Simulation summary

## ordered Ge$_{0.4}$Si$_{0.6}$ in R3m, #160, biaxial ε$_{∥}$ = +3%, (0001) plane
GFN1-xTB (tight binding) results
calculated E$_{g}$^dir: 0.429 eV

## α-Si$_{3}$N$_{4}$, biaxial ε$_{∥}$ = -2.4%, (10-10) plane
HSE06@PBE results
calculated E$_{g}$^dir: 5.882 eV
lab value: unstrained Si3N4 (P31c): optical gap 5.6 eV (powder, diffuse reflectance edge)

## SiZrO$_{4}$ in P-4m2, #115, pressure: 3 GPa
B3LYP results
calculated E$_{g}$^dir: 4.413 eV

## HfWO5 in I4mm, at 6 GPa
HSE06@PBE results
calculated E$_{g}$^dir: 3.382 eV

## ZrGeSi$_{4}$N$_{8}$ in R3m, #160, (11-20)-plane biaxial strain: +2%, cell clamped out of plane
GFN1-xTB (tight binding) results
calculated E$_{g}$^dir: 1.366 eV

## ordered Zr$_{0.5}$Hf$_{0.5}$O$_{2}$ in R-3m, #166, fixed ZrTiO$_{4}$ cell
mBJ results
calculated E$_{g}$^dir: 5.321 eV

## GaAl$_{2}$PAs$_{2}$ in P3m1, #156, (0001)-plane biaxial strain: +2%, cell clamped out of plane
GW (G₀W₀@PBE) results
calculated E$_{g}$^dir: 1.930 eV

## La$_{2}$ZrTiO$_{7}$ in Cmc2$_{1}$, #36, -2% uniaxial strain parallel to [100]
DFT-LDA results
calculated E$_{g}$^dir: 3.286 eV

## hexagonal WO$_{3}$ in P6/mmm, #191, +1.6% uniaxial strain parallel to [0001]
SCAN results
calculated E$_{g}$^dir: 1.711 eV
lab value: unstrained WO3 (P21/c): smallest direct gap 3.5 eV (direct optical gap, photoelectrochemical)

## ordered Zr$_{0.75}$Hf$_{0.25}$O$_{2}$ in P-4m2, #115
DFT (PBE) results
calculated E$_{g}$^dir: 4.170 eV

## Cd$_{4}$STe$_{2}$Se in Pmm2, #25
PBE+D3 results
calculated E$_{g}$^dir: 0.495 eV

## KBiO$_{3}$ in R-3c, #167
HSE06@PBE results
remark: doubtful: the step to a band edge, which was taken from another method's bands, may not hold here
calculated E$_{g}$^dir: 0.507 eV

## WMoTe4 in P-6m2
GW (G₀W₀@LDA) results
calculated E$_{g}$^dir: 1.267 eV

## GaCl$_{2}$ in Pnna, #52
HSE06@PBE results
calculated E$_{g}$^dir: 4.586 eV

## Na3AlP2 in C2/c, -1.5% biaxial strain in the (001) plane
HSE06@PBE results
calculated E$_{g}$^dir: 2.478 eV

## ordered Sn$_{0.5}$Si$_{0.5}$O$_{2}$ in P6$_{3}$, #173, pressure: 12 GPa
PBE0@PBE results
calculated E$_{g}$^dir: 5.684 eV

## Li$_{6}$O$_{2}$ClBr in P4/mmm, #123
HSE06@PBE results
calculated E$_{g}$^dir: 6.212 eV

## MgCd$_{2}$ZnO$_{4}$ in Pm, #6, +3.6% [100]/[010] shear strain
DFT (PBEsol) results
calculated E$_{g}$^dir: 0.469 eV

## YSc$_{3}$AlN$_{5}$ in R3m, #160
DFT (PBEsol) results
remark: doubtful: the gap is so narrow that the bands may be crossed or inverted
calculated E$_{g}$^dir: 1.099 eV

## anatase TiO$_{2}$ in I4$_{1}$/amd, #141
HSEsol results
calculated E$_{g}$^dir: 3.862 eV
lab value: smallest direct gap 3.5 eV (anatase)

## AlN in P63/mmc
PW91 results
calculated E$_{g}$^dir: 5.133 eV
lab value: AlN (F-43m): smallest direct gap 5.93 eV (film, spectroscopic ellipsometry)

## wurtzite ZnO in P63mc, +3% biaxial strain in the (0001) plane, other dimensions held
MS2 results
calculated E$_{g}$^dir: 0.709 eV
lab value: unstrained ZnO (wurtzite, P63mc): band gap 3.37 eV (bulk)

## CsCl-type CsI
GW (G₀W₀@PBE) results
calculated E$_{g}$^dir: 5.590 eV
lab value: band gap 6.2 eV

## Bi$_{2}$O$_{3}$ in P-3m1, #164
HSE06@PBE results
calculated E$_{g}$^dir: 2.462 eV
lab value: Bi2O3 (β, tetragonal, P-421c): band gap 2.58 eV

## Ga4TeSe2S in P3m1
GW (G₀W₀@PBE) results
calculated E$_{g}$^dir: 1.143 eV

## Al$_{3}$P$_{2}$As in P3m1, #156
GW (G₀W₀@LDA) results
calculated E$_{g}$^dir: 2.872 eV

## InGa2AlO6 in Cm, -2% uniaxial strain along [100]
DFT (PBE) results
calculated E$_{g}$^dir: 2.131 eV

## PbB2SnO6 in R-3
DFT (PBE) results
calculated E$_{g}$^dir: 3.694 eV

## Au$_{5}$HI$_{4}$ in I4/mmm, #139
HSE03 results
calculated E$_{g}$^dir: 0.615 eV

## GeBi$_{4}$Te$_{7}$ in P-3m1, #164, +1.2% uniaxial strain parallel to [11-20]
rev-vdW-DF2 results
calculated E$_{g}$^dir: 0.355 eV
lab value: unstrained GeBi4Te7 (P-3m1): band gap 0.21 eV (electrical resistivity)

## AlB$_{2}$N$_{3}$ in Cmc2$_{1}$, #36, +3.6% [010]/[001] shear strain
HSE06+D3(BJ) results
calculated E$_{g}$^dir: 5.774 eV

## BaGaBO$_{3}$F$_{2}$ in P6$_{3}$/m, #176
LAK results
calculated E$_{g}$^dir: 6.584 eV